Simulation summary

tetragonal Fe₃Pt₂Ni₃ (P4mm, no. 99) by EAM (force field) → elastic constant C44 97.88 GPa
trigonal Hf₂Si₃C₅ (P3m1, no. 156) by r2SCAN meta-GGA → mean electron mass 0.74 electron masses
rhombohedral SnSiO₄ (R3̄m, no. 166) by rigid-ion Morse (force field) → shear modulus (Hill average) 22.56 GPa, Young's modulus (Hill average) 62.83 GPa, elastic constant C11 139.2 GPa, elastic constant C12 83.07 GPa, elastic constant C13 70.44 GPa, elastic constant C33 151.9 GPa
orthorhombic Sn₃SiO₈ (Pmmm, no. 47) by GGA-PBE → lattice constant a 3.117 Å, lattice constant b 6.584 Å, lattice constant c 6.704 Å, density 6.183 g/cm³, mean distance to the nearest neighbour 1.968 Å, shortest distance from Si to its first shell of neighbours 1.862 Å
GaAlO3 (R3) by GGA-PBE (remark: doubtful: it includes the strain energy of another functional's geometry) → energy of formation -2.35 eV per atom
hexagonal SiGe₃ (P6̄m2, no. 187) by AM05 → theoretical band gap 0.16 eV
monoclinic AlB₅P₆ (Cm, no. 8), [100] axis strained uniaxially by -0.8% by HSE06@PBE → theoretical smallest direct gap 2.171 eV
trigonal YAl₂N₃ (P3̄m1, no. 164) by PET-MAD-S 1.6 (machine-learned potential) → bulk modulus 208 GPa
orthorhombic Ti₂NbCN₂ (Amm2, no. 38), -1% biaxial strain parallel to (100) by r2SCAN+rVV10 → density of states within about 0.4 eV of the Fermi level 0.359 states/eV per atom
orthorhombic MoMn (Cmmm, no. 65) by GGA-PBEsol → net moment 0.65 μB per atom
trigonal IrNiCu (P3m1, no. 156) by r2SCAN meta-GGA → density of states within about 0.2 eV of the Fermi level 0.781 states/eV per atom, mean Fermi velocity 3.888 10⁵ m/s, spin polarisation near the Fermi level -8.89 %, largest spin moment on one atom 0.764 μB
InGe2SbS5, sheet, +2.4% biaxial strain in its plane by GLLB-SC → mean electron mass 0.26 electron masses
tetragonal lithium scandate (P4₁2₁2, no. 92) by GGA-PBEsol → density 2.732 g/cm³, mean distance to the nearest neighbour 1.957 Å, lattice constant a 5.571 Å, lattice constant c 6.571 Å, mean distance from the Sc site to its 4 nearest neighbours 1.972 Å
monoclinic PbCd₃S₂Se₂ (Cm, no. 8), -2% biaxial strain parallel to (100) by GGA-PBEsol → mean electron mass 0.30 electron masses
6R-calcium disilicide (R3̄m, no. 166) by PET-MAD-S 1.6 (machine-learned potential) → energy of formation -0.42 eV per atom [expt.: formation enthalpy = -113.4 kJ/mol, or -0.3918 eV/atom (6-layer polytype, powder, 298 K, Knudsen effusion mass spectrometry and microbalance)]
trigonal Zr₅VC₄ (P3̄m1, no. 164) by GGA-PBE → density of states within about 0.2 eV of the Fermi level 0.317 states/eV per atom
orthorhombic LuScInN₃ (Imm2, no. 44) by GGA-PBEsol → density 8.502 g/cm³, mean distance to the nearest neighbour 2.270 Å, lattice constant a 3.274 Å, lattice constant b 4.625 Å, lattice constant c 9.718 Å, mean distance from the Lu site to its 6 nearest neighbours 2.309 Å
orthorhombic VWGeSi₃ (Amm2, no. 38) by GGA-PBE → density of states within about 0.2 eV of the Fermi level 0.338 states/eV per atom
hexagonal Ga₂AlAs₃ (P6₃mc, no. 186) by GGA-PBEsol → volume 22.8 Å³ per atom
cubic Au₂CoSn (Fm3̄m, no. 225) by GGA-PBEsol (remark: not the ground state) → energy of formation 0.21 eV per atom
orthorhombic Pb₃CdSn₂Se₆ (Cmmm, no. 65) by MS2 (remark: doubtful) → density of states within about 0.4 eV of the Fermi level 0.053 states/eV per atom
hcp copper, +2% biaxial strain parallel to (0001) by GGA-PBE → volume 12.2 Å³ per atom [expt.: unstrained Cu (Fm-3m): volume = 11.83 Å³/atom (diffraction)]
Sr2HfNbO6 (I4/m), -0.75% biaxial strain in the (100) plane by GGA-PBEsol → volume 13.1 Å³ per atom
TaW3Si8 (C2/m) by PET-MAD-S 1.6 (machine-learned potential) → shear modulus (Hill average) 166.2 GPa, Young's modulus (Hill average) 385.2 GPa